DFT results

DFT-LDA run on SnB2Se4 (I422) finished: computed minimum vertical band gap = 1.795 eV
hybrid DFT (HSE06) run on cesium lithium indium chloride (Cs2LiInCl6) (P-3m1), +1.5% uniaxial strain along [1-100], other dimensions held finished: computed minimum vertical band gap = 5.091 eV, strain energy per atom = 0.458 meV/atom, uniaxial normal stress (compression negative) = 0.313 GPa
hybrid DFT (HSE06) run on B4NAs2Sb (I-42m), at 0.5 GPa finished: computed minimum vertical band gap = 2.217 eV
TASK run on magnesium zinc telluride (MgZn3Te4) (P-43m), +1.5% biaxial strain in the (110) plane finished: computed minimum vertical band gap = 2.530 eV; vs measured: unstrained MgZn3Te4 (alloy, F-43m): band gap = 2.4 eV (UV-vis-NIR transmittance)